Computed values

- Sr4RhSbO8 (C2/m): MACE-MPA-0 (machine-learned potential) bulk elastic modulus 105 GPa
- CaC2-type barium peroxide, under uniaxial strain of +2% in the [100] direction: GGA-PBEsol (remark: without LO-TO splitting) highest-frequency Γ mode without LO–TO splitting 920 cm^-1 [expt.: unstrained BaO2 (I4/mmm): highest zone-centre phonon 843 cm⁻¹ (powder, Raman)]
- TaW2 (Fmmm), (001)-plane biaxial strain: -1.2%: EAM (force field) strain energy Es 7.218 meV atom⁻¹, mean biaxial stress (tension positive) -5.998 GPa
- VHfTaS6 (P3m1), under uniaxial strain of +2% in the [1-100] direction, other dimensions fixed: GGA-PBE mean density of states in a window of roughly ±0.2 eV centred on EF 0.350 states/eV per atom, spin polarization near the Fermi level 43.95 %, maximum atom-resolved spin moment 1.441 Bohr magnetons
- ScNiBi (F-43m), in the unit cell of ScNiSb: GGA-PBEsol calculated min. direct gap 1.230 eV
- Zn5Ge3O8 (Cm): PBE0@PBE calculated min. direct gap 1.865 eV
- BST50 (P4/mmm): GGA-PBEsol lattice parameter a 3.935 Å, unit-cell edge length c 7.865 Å, theoretical density 5.682 g/cm3, mean NN distance 2.119 Å
- Al2B2N3P (Amm2): GGA-PBEsol theoretical density 3.122 g/cm3, mean NN distance 1.770 Å, lattice parameter a 3.003 Å, b 5.953 Å, unit-cell edge length c 8.841 Å, average Al-site bond length (4 nearest neighbors) 1.968 Å
- cassiterite (tin dioxide), +2% equibiaxial strain in (001), other strain components zero: GW (G₀W₀@PBE) calculated VBM–CBM gap 1.35 eV [expt.: unstrained SnO2 (P42/mnm): band gap 3.6 eV (bulk)]
- MgCd2Zn2Te5 (Imm2), (001)-plane biaxial strain: +2%: PET-OMAD-S (machine-learned potential) strain energy Es 3.409 meV atom⁻¹, mean biaxial stress (tension positive) 0.857 GPa
- InGa2AlO6 (R3), -1.5% uniaxial strain along [1-100]: GGA-PBE unit-cell edge length c 13.87 Å, theoretical density 5.995 g/cm3, mean NN distance 1.948 Å, shortest Al–neighbor distance in the first coordination shell 1.916 Å, longest center-to-vertex distance in the Al coordination polyhedron 1.968 Å, mean transverse strain ε_trans 0.478 %
- Ca2TiSnO6 (P4/mmm): GGA-PBE (remark: doubtful) hole eff. mass (directional harmonic avg.) 1.162 m0
- HfZr3O8 (P-42m), -1% biaxial strain in the (110) plane: GGA-PBEsol average electron effective mass 0.77 m0
- Fe7Co4Ni3 (P4/mmm): GGA-PBEsol lattice parameter a 2.854 Å, unit-cell edge length c 18.90 Å, theoretical density 8.656 g/cm3, mean NN distance 2.425 Å, shortest Ni–neighbor distance in the first coordination shell 2.429 Å, longest center-to-vertex distance in the Ni coordination polyhedron 2.854 Å
- AgTaO3 (Pm-3m), on the lattice of KTaO3: PET-MAD-S 1.6 (machine-learned potential) (remark: without LO-TO splitting) highest-frequency Γ mode without LO–TO splitting 501 cm^-1
- BaCa2PAs (P4mm), (100)-plane biaxial strain: -1.6%: HSE06@PBE calculated min. direct gap 2.513 eV
- TiSSe (P6_3mc): LDA calculated VBM–CBM gap 0.00 eV
- ε-TiH2 (I4/mmm): rev-vdW-DF2 mean density of states in a window of roughly ±0.2 eV centred on EF 0.397 states/eV per atom
- Ti2Nb2CN3 (Pmmm), +2% biaxial strain in the (100) plane: GGA-PBEsol longest center-to-vertex distance in the Nb coordination polyhedron 2.211 Å, εzz (z normal to the (100) plane) -1.191 %
- BiSbTe3 (Cc), at 1 GPa: GGA-PBE (remark: doubtful: the gap is so narrow that the bands may be crossed or inverted) calculated VBM–CBM gap 0.13 eV
- L12 AuCu3 (Pm-3m): r²SCAN mean density of states in a window of roughly ±0.2 eV centred on EF 0.288 states/eV per atom, average Fermi velocity 9.079 10⁵ m/s
- HfTiV2O8 (Cmm2), (010)-plane biaxial strain: +2%: r²SCAN calculated VBM–CBM gap 0.00 eV
- cubic perovskite rubidium copper trifluoride, in the unit cell of RbMnF3: LDA mean density of states in a window of roughly ±0.4 eV centred on EF 0.364 states/eV per atom
- Pt3Si7 (Im-3m): r²SCAN calculated VBM–CBM gap 0.00 eV